First-principles data

PBEsol run on Cu in Fm-3m, adsorbed atomic S on the (111) surface, unreconstructed, with the A step (close-packed, with a square microfacet), on the vicinal (557) surface with terraces 12.4 Å wide, one S per 7.6 Å of step (remark: not checked against measurements) finished: step-edge binding energy Eb (most favourable terrace site to most favourable step site, positive for attraction to the step) = 0.50 eV, shift in step-edge energy per unit length for terrace-to-step transfer of sulfur = -66 meV/Å, log10 of the step-to-terrace site occupancy ratio (most stable site of each, dilute Boltzmann estimate at 25 °C) = 8.4, log10 of the step-to-terrace site occupancy ratio (most stable site of each, dilute Boltzmann estimate at 200 °C) = 5.3, log10 of the step-to-terrace site occupancy ratio (most stable site of each, dilute Boltzmann estimate at 400 °C) = 3.7
PW6B95-D3(BJ)//ωB97X-D3(BJ) run on gas-phase ligand exchange Ir(MeCp)(chd) + AlCl3 → Ir(chd)Cl + Al(MeCp)Cl2, chd: 1,3-cyclohexadiene (remark: not checked against measurements) finished: singlet TS enthalpy at 298 K with respect to the isolated reactants (step 1 of 2) = 3.3 kJ mol⁻¹
HSE06 run on tetragonal germanium(IV) oxide, Zn_Ge center (remark: the host's gap may be too narrow) finished: ε(2−/−) − Ev = 1.03 eV, Ec − ε(2−/−) = 2.78 eV
HSE06 on r2SCAN+rVV10 geometries run on scandium-doped Hf0.5Zr0.5O2, monoclinic P21/c polymorph, 6.25% cation-site substitution, 1.56% of O sites vacant as compensation, Hf15Zr15Sc2O63 SQS supercell, one configuration, matched to the polar phase's (111) plane at +2% biaxial strain, own lowest-energy orientation (remark: not checked against measurements) finished: HOMO energy relative to the polar Pca2_1 film, anion-aligned = -0.21 eV, E_CBM − E_CBM(polar Pca21 film), aligned at the anions = -0.12 eV
HSE06 run on a-HfO2/a-Al2O3 stack, Hf atom (bonded to 7 O at 2.02 to 2.60 Å; 4.9 Å into the amorphous HfO2 from the interface) in a stack (remark: one small model of the interface) finished: net charge on Hf from ground-state IAO population analysis = 1.54 e
PBEsol on HSE06 geometries run on low quartz (silicon(IV) oxide), F_O–Ge_Si, charge 0, spin 1/2, about C1 symmetry, nucleus: O with 1 Si at 1.60 Å and 1 Ge at 1.75 Å, 1.75 Å from the atom with the most spin finished: a_iso(¹⁷O) = -76.4 MHz, A_dip(¹⁷O) (A∥ = A_iso + 2A_dip) = -17.6 MHz, ¹⁷O quadrupole coupling constant = -5.92 MHz, atomic spin population (Voronoi partitioning) = 0.109 electrons
CCSD(T)//ωB97X-D3(BJ) run on gaseous ReBr4, name: rhenium tetrabromide (remark: not checked against measurements) finished: ionization energy without geometry relaxation = 8.23 eV, adiabatic ionization energy = 7.86 eV, vertical electron affinity (VEA) = 2.77 eV, EA (adiabatic) = 3.61 eV, vertical electron detachment energy of the anion = 4.36 eV
transition-state theory on RPBE with rev-vdW-DF2's prefactor run on a single Al adatom on bare RuAl(110) (remark: the same calculation in r2SCAN+rVV10 missed its lab check on barriers) finished: k_hop per path along the easiest direction (T = 25 °C) = 12 s⁻¹, k_hop per path along the easiest direction (T = 100 °C) = 3200 s⁻¹, k_hop per path along the easiest direction (T = 250 °C) = 1.9e+06 s⁻¹, k_hop per path along the easiest direction (T = 400 °C) = 6.6e+07 s⁻¹
r2SCAN+rVV10 run on hydrogenated amorphous silicon carbon nitride (SiCN:H) with 39 at.% H (model composition Si36N22C28H54), reaction Si-N + H2S → Si-SH + H-N of one molecule with one Si-N bond, lowest of all such bonds tested (remark: this method missed its lab check on reaction energies; the glass is a bond-switching model) finished: overall reaction energy from the free gas molecule and guest-free glass to the product (negative if downhill) = -1.25 eV
RPBE//rev-vdW-DF2 run on reaction Ru(chd)(CO)3* → Ru(CO)3* + chd* on Ru(0001), chd: 1,3-cyclohexadiene (remark: only an estimate, as no saddle converged) finished: activation barrier relative to the adsorbed reactant = 1.98 eV, TS energy vs. gas-phase reactant = 0.79 eV
r2SCAN run on Li2AgIn in F-43m finished: unit-cell parameter a = 6.545 Å [experimental value: a = 6.572 Å (diffraction)]
r2SCAN+rVV10 run on clean Si(001)-2×1, band of the rock of SiH3 bonded to C (mixed with the motion of the slab's own bonds; skeletal bend at C bonded to four Si; the lower in wavenumber of 2 such; one mode per cell) at the reacting site after the step SiH4(g) → SiH3* + H* (at the two atoms of one dimer (bare Si and bare C)), 2.4 nm² cell (remark: the structure has an imaginary mode, so may not be a minimum; the product may have lower forms) finished: wave number (harmonic) = 537 1/cm, harmonic wavenumber ν̃ of the deuterated analogue (D instead of H) = 444 1/cm
RPBE//rev-vdW-DF2 run on N adlayer on the Rh(211) surface, simulation cell of 1.07 nm² in the surface plane (remark: the surface itself rearranges; lies above a mixture of thinner and denser layers in rev-vdW-DF2) finished: average formation energy per adsorbate at a coverage of 11.2 nm⁻², relative to gas-phase N2 = 0.59 eV
optB88-vdW//rev-vdW-DF2 run on C2H5(ads) → CH3(ads) + CH2(ads) on NiSi2(111) with Si termination (remark: not checked against measurements) finished: energy of reaction with all species adsorbed separately = 0.45 eV
PBEsol (partly with r2SCAN force constants) + T-matrix and Boltzmann transport run on wurtzite GaN in P63mc, Cr on Ga's site, charge +1, 2 unpaired electrons, no free-carrier scattering, averaged over directions (remark: the same calculation in r2SCAN missed its lab check on dopants that give free carriers; the defect's scattering is probably a little low; leaves out scattering by the defect's spin or reorientation; the change in the bonds probably reaches beyond the atoms calculated; from a small supercell, whose images affect the defect strongly) finished: defect concentration at which κ_latt(300 K) is 10% below its defect-free value = 3.4e+19 cm⁻³, defect concentration at which κ_latt(300 K) is 50% below its defect-free value = 6.5e+20 cm⁻³
LDA run on polar orthorhombic (Pca21) HfO2 with Al on 12.5% of the cation sites, Si on 6.25% of the cation sites and compensating vacancies on 3.12% of the O sites, stress-free, one quasi-random Hf26Al4Si2O62 cell finished: mean static relative permittivity at constant strain = 24.4, εaa(0) at fixed strain, a being the long axis = 18.0, static dielectric tensor component ε22 at constant strain = 25.0, static dielectric constant along the polar c axis at fixed strain = 30.3